Computed values

Crystal; Symmetry; experiment; Functional; Result
FePaAsO5; #15; -; HSE; calculated band gap 3.1 eV
C7H10O6; #4; -; r2SCAN+rVV10; "elastic constant (C11) 17.4 GPa; elastic constant (C12) 13.6 GPa; elastic constant (C13) 14.4 GPa; elastic constant (C22) 28.3 GPa; elastic constant (C23) 12.4 GPa; elastic constant (C33) 24.8 GPa"
Cu2Hg2SF6; Fd-3m; -; HSE; calculated least direct gap 2.72 eV
SrAu2GaAl; #129; -; r²SCAN; "states at the Fermi level per eV per atom of its element (Sr 4d) 0.58; states at the Fermi level per eV per atom of its element (Au 5d) 0.10; states at the Fermi level per eV per atom of its element (Ga 4s) 0.055; states at the Fermi level per eV per atom of its element (Ga 4p) 0.52; states at the Fermi level per eV per atom of its element (Al 3p) 0.61"
4H-gold; #194; Au (Fm-3m): plasma energy 8.45 eV (Drude fit to optical data); r²SCAN; "plasma frequency 8.77 eV; rms Fermi velocity 13.8 ×10⁵ m/s; resistivity times mean free path 8.90 ×10⁻¹⁶ Ω m²; lowest plasma frequency 8.20 eV; highest plasma frequency 9.05 eV; resistivity times mean free path along best axis 8.24 ×10⁻¹⁶ Ω m²"
La2B3Br; #187; -; r²SCAN; "mean Bader charge (La) 1.37 e; mean Bader charge (B) -0.63 e; mean Bader charge (Br) -0.86 e"
K2TlSnBr6; P21/c; -; r2SCAN+rVV10; "field gradient Vzz (Sn) 1.42 ×10²¹ V/m²; field gradient's asymmetry (Sn) 0.38"
Fr2Cu2TiS4; #132; -; r2SCAN+rVV10; volume 25 Å³/atom